tetragonal SnPbO2Te (space group I4mm, tetragonal) by DFT-PBEsol → volume 19.2 Å³/atom
W3Cu (space group Cmmm), at 4.5 GPa by EAM (force field) → volume 15.1 Å³/atom
trigonal Ga3In3N4Sb2 (space group P3m1, trigonal) by PET-OMat-S (machine-learned potential) → volume 18.7 Å³/atom
trigonal Au3CsSe2 (space group P-3m1, trigonal) by DFT-PBE → volume 34.6 Å³/atom; vs experimental value: volume 29.64 Å³/atom (diffraction)